PBE0 predicts that rhombohedral AlLaO3 (R-3c) has a computed widest gap near the Fermi level of 6.065 eV and a computed gap between filled and empty levels of 6.065 eV. As measured, it has a band gap of 5.6 eV (perovskite).

rev-vdW-DF2 predicts that Ag2CdSiS4 (Pmn21) has a computed widest gap near the Fermi level of 0.984 eV and a computed gap between filled and empty levels of 0.984 eV. As measured, it has a band gap of 2.56 eV (powder, diffuse reflectance).

LDA gives a neutral Mg-on-Cd antisite in trigonal CdMgSe4Zn2 (P3m1) (32-atom cell) a computed widest gap near the Fermi level of 0.966 eV and a computed gap between filled and empty levels of 0.966 eV.

DD-r2SCANH gives Br at the O position in α-cristobalite GeO2 (1 in 16) (remark: doubtful) a computed widest gap near the Fermi level of 3.606 eV. Experiment gives undoped GeO2 (rutile, P42/mnm) a band gap of 4.68 eV.